Calculated properties

Bi2Cd in I4/mmm, on the lattice of Bi2Pd by r2SCAN+rVV10 (remark: without LO-TO splitting) => highest phonon wavenumber at q = 0 (without LO–TO splitting) 126 cm^-1
Co2CO in P-6m2 by WC => total magnetic moment per atom 0.5 Bohr magnetons per atom
orthorhombic Co<sub>3</sub>Fe in Pmmm by DFT (LDA) => total magnetic moment per atom 1.7 Bohr magnetons per atom
trigonal C<sub>2</sub>Si<sub>2</sub>SnV in P3m1 by DFT-PBE => DOS within ~0.2 eV of E<sub>F</sub> 0.453 states/eV per atom, max. atomic spin moment m<sub>s</sub> 1.196 μB
GeBiSbTe4 in R3m by DFT (LDA) => lowest optical-branch frequency at the BZ center (negative for an imaginary mode) 41.83 cm^-1
In8P3As5 in Amm2 by PET-OMat-S (machine-learned potential) => lowest optical-branch frequency at the BZ center (negative for an imaginary mode) 46.00 cm^-1
BaTiS3 in P4mm by DFT-PBEsol => atomic volume 22 A^3/atom; vs experiment: BaTiS3 (P63/mmc): volume = 22.92 Å³/atom (diffraction)
hexagonal C<sub>2</sub>SiZr in P6<sub>3</sub>mc by DFT-r2SCAN => C13 121.0 GPa, C33 266.1 GPa, C44 23.17 GPa
w-AlN, -1% uniaxial strain along [0001] by DFT-PBEsol => atomic volume 11 A^3/atom; vs experiment: unstrained AlN (P63mc): volume = 10.43 Å³/atom (diffraction)
Li2MgC2O6 in R-3 by MACE-MPA-0 (machine-learned potential) => lowest optical-branch frequency at the BZ center (negative for an imaginary mode) 113.0 cm^-1
monoclinic O<sub>3</sub>Tl<sub>4</sub> in P2<sub>1</sub>/m by DFT (LDA) => formation energy -0.7 eV per atom
monoclinic Hf<sub>2</sub>O<sub>8</sub>TiW in C2/m, +1.6% biaxial strain in the (010) plane by DFT-PBE => largest Hf–ligand distance in the first coordination shell 2.139 Å, strain along the (010) plane normal -1.177 %